LDA (VWN) predicts that cubic LiCo₂Ge in Fm3̄m, no. 225 has a mean density of states in a window of roughly ±0.2 eV centred on E_F of 0.650 states/eV per atom and an average v_F of 3.488 10⁵ m/s.
PBEsol+SOC predicts that Ag (+0.75% biaxial strain in the (001) plane) (remark: doubtful) has a mean density of states in a window of roughly ±0.2 eV centred on E_F of 0.269 states/eV per atom.
DFT-PBE predicts that tetragonal TaMo₅Pt₂ in P4̄m2, no. 115 has a mean density of states in a window of roughly ±0.2 eV centred on E_F of 1.074 states/eV per atom.
DFT-PBE gives tetragonal NbTaW₂ in P4/mmm, no. 123 a mean density of states in a window of roughly ±0.2 eV centred on E_F of 0.646 states/eV per atom and an average v_F of 7.052 10⁵ m/s.
r²SCAN+rVV10 predicts that VIr3 in Pm-3m has a mean density of states in a window of roughly ±0.2 eV centred on E_F of 0.482 states/eV per atom and an average v_F of 5.188 10⁵ m/s.
DFT-PBEsol predicts that hexagonal NbC₂ in P6/mmm, no. 191 (on the lattice of NbB2) has a mean density of states in a window of roughly ±0.2 eV centred on E_F of 0.505 states/eV per atom and an average v_F of 7.626 10⁵ m/s.
DFT-PBEsol gives delta-AuSn in P6₃/mmc, no. 194 (+2% biaxial strain in the (11-20) plane) a mean density of states in a window of roughly ±0.2 eV centred on E_F of 0.328 states/eV per atom, an average v_F of 11.24 10⁵ m/s, an E_strain of 4.244 meV atom⁻¹ and a mean biaxial stress (tension positive) of 1.683 GPa.
When HfTaC2 (alloy, Fm-3m) is measured, the Young's modulus is 559.3 GPa. DFT (r2SCAN) gives HfTaC2 in P4/mmm a mean density of states in a window of roughly ±0.2 eV centred on E_F of 0.253 states/eV per atom, an average v_F of 8.452 10⁵ m/s, a Voigt–Reuss–Hill shear modulus of 221.4 GPa, a modulus of elasticity (Hill average) of 529.8 GPa, an elastic tensor component C11 of 570.3 GPa and an elastic tensor component C12 of 173.6 GPa.
WC predicts that AuGa2 in Fm-3m has a mean density of states in a window of roughly ±0.2 eV centred on E_F of 0.308 states/eV per atom and an average v_F of 11.35 10⁵ m/s.
DFT-PBE predicts that hexagonal LuAuGe in P6₃mc, no. 186 (remark: doubtful) has a mean density of states in a window of roughly ±0.2 eV centred on E_F of 0.145 states/eV per atom.
DFT-PBEsol predicts that trigonal TiTaCN in P3m1, no. 156 (on the lattice of ZrTaCN) has a mean density of states in a window of roughly ±0.2 eV centred on E_F of 0.305 states/eV per atom, an average v_F of 3.800 10⁵ m/s, a Drude ħω_p (rms average over x, y and z) of 3.557 eV, an ω_p (basal plane) of 3.054 eV, a ħω_p,c of 4.395 eV and an orientation-averaged ρλ product of 17.38 10⁻¹⁶ Ω m².
DFT (LDA) predicts that TiP-type ZrAs in P6₃/mmc, no. 194 has a mean density of states in a window of roughly ±0.2 eV centred on E_F of 0.305 states/eV per atom.